formula; symmetry; system; experiment; method; V/N [A^3/atom]
tetragonal Ba3O12Sn2SrZr2; I4mm; -; -; SevenNet-0 (machine-learned potential); 15
tetragonal HfNbO4; P-4m2; +1% axial strain in the [001] direction; -; PET-OMat-S (machine-learned potential); 11
CsCl-type IrY; -; -; volume 19.65 Å³/atom (diffraction); LAK; 21
tetragonal HfO8Zr3; P-4m2; -; -; r2SCAN; 11
antiperovskite CCo3Mg; -; -; -; LDA; 10
IrPtAl2; P4/mmm; -; -; PBEsol; 14
orthorhombic ClCsI2Pb; Pmmm; external pressure of 2 GPa; -; PET-OMAD-S (machine-learned potential); 38
InAlPSb; P3m1; -; -; PET-OMat-S (machine-learned potential); 28
L10 FeNi; -; -; volume 11.49 Å³/atom (diffraction); SevenNet-l3i5 (machine-learned potential); 11
orthorhombic tridymite (SiO2); C2221; -; volume 15.08 Å³/atom (diffraction); non-SCC DFTB (tight binding); 14
cubic disodium oxide (Na2O); Pn-3m; -; Na2O (Fm-3m): volume 14.25 Å³/atom (diffraction); RPBE; 22
skutterudite CeP12Ru4; -; external pressure of 6 GPa; -; LDA; 14
rhombohedral CHf5N4; R-3m; +1% axial strain in the [0001] direction; -; SevenNet-l3i5 (machine-learned potential); 12
monoclinic O4Se2Ti3; C2; -; -; PET-OMat-S (machine-learned potential); 25
rock-salt cesium fluoride; -; external pressure of 1 GPa; CsF (Fm-3m) at ambient pressure: volume 27.11 Å³/atom (diffraction); SevenNet-0 (machine-learned potential); 27
rhombohedral Bi2Sb2Se3Te3; R3m; under biaxial strain of -3% in the (0001) plane; -; PBE+D4; 29
orthorhombic CdHgSeTe; Pmm2; -; -; PBE+D3; 32
orthorhombic InN5Sc4; Immm; under biaxial strain of +0.8% in the (010) plane; -; PBE; 12
tetragonal LaO6Ti2Y; P4/mmm; external pressure of 3 GPa; -; PBEsol; 11
NaBiHf2O6; P4/mmm; at 5 GPa; -; PET-OMAD-S (machine-learned potential); 13
orthorhombic AlAsGaN; Pmm2; -; -; PBE; 17
rhombohedral cadmium tin phosphide (CdSnP2); R3m; -1.5% axial strain in the [0001] direction; -; PET-OMAD-S (machine-learned potential); 25
monoclinic GeN2OSi; P21; under biaxial strain of +1.5% in the (100) plane; -; PET-OMAD-S (machine-learned potential); 13
indium(III) arsenide (InAs); -; under biaxial strain of +1% in the (001) plane; unstrained InAs (F-43m): volume 27.79 Å³/atom (diffraction); PBE+D3; 29